Q: What does PBEsol give for GeSi2 (Imma)?
A: The a is 3.896 Å, the lattice constant b is 11.67 Å, the cell parameter along the c axis is 5.499 Å, the ρ<sub>calc</sub> is 3.420 g/cm^3, the mean distance to the closest neighbouring atom is 2.367 Å and the shortest distance between non-H atoms is 2.350 Å.

Task: estimate the PBE result for Ge2SbAuTe5 (P3m1).
Answer: a 4.258 Å, cell parameter along the c axis 16.10 Å, ρ<sub>calc</sub> 7.239 g/cm^3, mean distance to the closest neighbouring atom 2.948 Å and shortest interatomic contact 2.815 Å

Q: What does r²SCAN give for P at the Si position (site 1 of 10) in Ge1 Si10 Sn1 (Cm) (substituted fraction x = 1/30)?
A: The a is 14.50 Å, the lattice constant b is 3.908 Å, the cell parameter along the c axis is 9.344 Å, the average of the 4 shortest interatomic distances from the doping site is 2.375 Å and the relative change in volume per atom is -0.425 %.

Q: What does LDA give for a 2D form of Mo1 S2 (at an in-plane biaxial strain of +1.5%)?
A: The a is 3.163 Å and the distance between the outermost atomic planes is 3.071 Å.

Q: What does PBEsol give for Be5 O4 S1 (R3m)?
A: The a is 2.846 Å and the cell parameter along the c axis is 34.98 Å.

Q: What does PBEsol give for B at the Si position (site 2 of 2) in coesite (SiO<sub>2</sub>) (C2/c) (substituted fraction x = 1/8)?
A: The a is 7.093 Å, the lattice constant b is 12.32 Å, the cell parameter along the c axis is 7.084 Å, the average of the 4 shortest interatomic distances from the doping site is 1.460 Å and the relative change in volume per atom is -3.372 %.

Task: estimate the r²SCAN result for corderoite (Hg<sub>3</sub>S<sub>2</sub>Cl<sub>2</sub>).
Answer: a 9.051 Å
When it is measured, a = 8.905 Å.

Task: estimate the LDA result for C1 Ge1 Si4 (Imm2).
Answer: a 3.562 Å, lattice constant b 3.627 Å, cell parameter along the c axis 15.46 Å, ρ<sub>calc</sub> 3.275 g/cm^3, mean distance to the closest neighbouring atom 2.164 Å and shortest interatomic contact 2.014 Å

Task: estimate the PBE result for As2 Ga6 P3 Sb1 (P3m1).
Answer: a 4.033 Å and cell parameter along the c axis 19.81 Å

Q: What does PBE give for Fe at the Al position in Al1 As2 In2 P1 (Cm) (25% Fe doping)?
A: The a is 13.90 Å, the lattice constant b is 4.204 Å, the cell parameter along the c axis is 5.944 Å, the average of the 4 shortest interatomic distances from the doping site is 2.405 Å and the relative change in volume per atom is -0.530 %.

Task: estimate the PBE result for Al5 Ga1 N6 (Cm).
Answer: a 16.33 Å, lattice constant b 3.143 Å and cell parameter along the c axis 5.060 Å

Q: What does PBE give for Al substituting for Sn (4-fold site) in SnSi2CGe2 (P3m1) (1 in 6)?
A: The a is 3.775 Å, the cell parameter along the c axis is 19.20 Å, the d<sub>avg</sub> (doped site to nearest atom) is 1.958 Å and the relative change in volume per atom is -2.015 %.

Task: estimate the PBE+D3(BJ) result for Mg1 O4 Sn3 (P2<sub>1</sub>/m).
Answer: a 4.388 Å, lattice constant b 3.970 Å and cell parameter along the c axis 14.35 Å

Task: estimate the PBE result for C2 Hf1 Si1 (P6<sub>3</sub>mc).
Answer: a 3.369 Å, cell parameter along the c axis 10.82 Å, ρ<sub>calc</sub> 7.201 g/cm^3, mean distance to the closest neighbouring atom 1.958 Å and shortest interatomic contact 1.860 Å

Task: estimate the PBEsol result for As1 Br1 Zn2 (P2).
Answer: a 7.013 Å, lattice constant b 4.101 Å, cell parameter along the c axis 9.368 Å, ρ<sub>calc</sub> 5.280 g/cm^3, mean distance to the closest neighbouring atom 2.405 Å and conventional unit cell angle β 90.00 deg

Task: estimate the PBE result for Ti2ReRu (Fm-3m).
Answer: a 6.196 Å, ρ<sub>calc</sub> 10.69 g/cm^3, mean distance to the closest neighbouring atom 2.683 Å and shortest interatomic contact 2.683 Å